Calculated properties

Crystal & Symmetry & Case & Method & Remark & Result & measured \\
\hline
BeZn2S3 & Imm2 & at 9 GPa & DFT-LDA & - & computed direct gap E$_g$,dir 2.901 eV & - \\
Mg2Sb2S4BrCl & Cm & - & hybrid DFT (HSE06) & - & computed direct gap E$_g$,dir 2.689 eV & - \\
half-Heusler PtHfGe & No. 216 & under biaxial strain of +2.4% in the (111) plane, other dimensions fixed & B3PW91 & - & computed direct gap E$_g$,dir 1.748 eV & - \\
ordered RbKSe$_{0.5}$S$_{0.5}$ & No. 31 & - & DFT (PBEsol) & - & computed direct gap E$_g$,dir 2.106 eV & - \\
CdP$_2$ & No. 33 & - & GW (G₀W₀@PBE) & - & computed direct gap E$_g$,dir 2.302 eV & CdP2 (P43212): band gap 2.02 eV (single crystal, 293 K) \\
VMg$_3$O$_4$ & No. 13 & biaxial ε$_∥$ = -2.4%, (100) plane & DFT (r2SCAN) & - & computed direct gap E$_g$,dir 2.480 eV & - \\
c-BN & - & +3.6% uniaxial deformation along [001] & HISS & - & computed direct gap E$_g$,dir 11.34 eV; strain energy 18.71 meV atom⁻¹; uniaxial stress (+ tensile, − compressive) 29.17 GPa & BN (hexagonal (h-BN), P63/mmc): smallest direct gap 6.45 eV (film, doped, 300 K, photocurrent excitation spectroscopy) \\
Cd3HgTe4 & R3m & +1.5% uniaxial strain along [1-100] & DFT (PBEsol) & doubtful: the gap is so narrow that the bands may be crossed or inverted & computed direct gap E$_g$,dir 0.080 eV & Cd0.75Hg0.25Te (alloy, F-43m): optical gap 1.03 eV (film, electrodeposited, annealed at 300 C, optical absorption) \\
Ge$_2$SiN$_4$ & No. 74 & biaxial ε$_∥$ = -1.5%, (001) plane & DFT (PBEsol) & - & computed direct gap E$_g$,dir 2.359 eV & - \\
Li$_3$PSe$_4$ & No. 31 & pressure: 3 GPa & evGW0@r2SCAN & - & computed direct gap E$_g$,dir 3.697 eV & - \\
ordered Cs$_{0.5}$Rb$_{0.5}$H$_2$N & No. 6 & biaxial ε$_∥$ = +3%, (001) plane & optB86b-vdW & - & computed direct gap E$_g$,dir 1.936 eV & - \\
ordered Cd$_{0.4}$Zn$_{0.6}$S$_{0.4}$Te$_{0.6}$ & No. 160 & pressure: 1 GPa & hybrid DFT (HSE06) & - & computed direct gap E$_g$,dir 0.956 eV & - \\
KNO$_2$ & No. 8 & - & DFT (PBEsol) & - & computed direct gap E$_g$,dir 2.562 eV & - \\
ScAlN2 & C2/m & +1% uniaxial strain along [100] & hybrid DFT (HSE06) & - & computed direct gap E$_g$,dir 2.780 eV & - \\
zinc-blende ZnS & F-43m & -3% uniaxial strain along [001] & hybrid DFT (HSE06) & - & computed direct gap E$_g$,dir 3.170 eV & unstrained ZnS (sphalerite, F-43m): band gap 3.6 eV (at Γ) \\
rock-salt MgO & - & -2% uniaxial deformation along [001] & GW (G₀W₀@HSE06) & - & computed direct gap E$_g$,dir 8.288 eV & unstrained MgO (rock-salt, Fm-3m): band gap 7.8 eV (approximate) \\
ordered AlP$_{0.5}$As$_{0.5}$ & No. 26 & +0.5% uniaxial deformation along [100] & hybrid DFT (HSE06) & - & computed direct gap E$_g$,dir 2.460 eV & - \\
ordered NaIn$_{0.5}$Ga$_{0.5}$S$_2$ & No. 82 & - & hybrid DFT (HSE06) & - & computed direct gap E$_g$,dir 3.398 eV; directional harmonic mean hole mass ⟨1/m$_h$*⟩⁻¹ 0.710 m0 & - \\
CdTlAsCl$_6$ & No. 149 & - & MGGAC & - & computed direct gap E$_g$,dir 3.617 eV & - \\
In2STe2 & Imm2 & - & hybrid DFT (HSE06) & - & computed direct gap E$_g$,dir 1.900 eV & - \\
SnLiKS$_2$ & No. 12 & pressure: 4 GPa & hybrid DFT (HSE06) & - & computed direct gap E$_g$,dir 2.614 eV & - \\
4H-SnS$_2$ & - & +1.8% shear deformation between [0001] and [1$\bar{1}$00] & PBEsol+D3 & - & computed direct gap E$_g$,dir 1.326 eV & unstrained SnS2 (P-3m1): smallest direct gap 2.88 eV (optical measurement) \\
Al$_3$BAs$_4$ & No. 25 & using the Al$_3$BP$_4$ cell parameters & DFT-LDA & - & computed direct gap E$_g$,dir 0.422 eV & - \\
MgCu2SiTe3Se & Cm & - & r2SCAN0 & - & computed direct gap E$_g$,dir 2.610 eV & - \\
NbCu$_3$S$_2$Te$_2$ & No. 35 & - & hybrid DFT (HSE06) & - & computed direct gap E$_g$,dir 2.228 eV & - \\
MgBa$_2$S$_2$Br$_2$ & No. 139 & - & TPSSh & - & computed direct gap E$_g$,dir 3.616 eV & - \\
HfGe$_3$O$_8$ & No. 10 & - & DD-PBE0 & - & computed direct gap E$_g$,dir 4.037 eV & - \\
ordered SrS$_{0.5}$Se$_{0.5}$ & No. 123 & - & DD-RSH-CAM & - & computed direct gap E$_g$,dir 3.834 eV & - \\
ScCdCuS$_3$ & No. 8 & using the CuCdGaS$_3$ cell parameters & DFT (r2SCAN) & - & computed direct gap E$_g$,dir 1.721 eV & - \\
ZrHgSe2 & R-3m & - & DFT-LDA & - & computed direct gap E$_g$,dir 0.521 eV & - \\
Al$_2$ScN$_3$ & No. 187 & +1.5% [1$\bar{1}$00] uniaxial strain, lateral dimensions fixed & DSH & - & computed direct gap E$_g$,dir 3.939 eV & - \\
ordered Cd$_{0.5}$Hg$_{0.5}$Te & No. 156 & - & hybrid DFT (HSE06) & - & computed direct gap E$_g$,dir 0.578 eV & - \\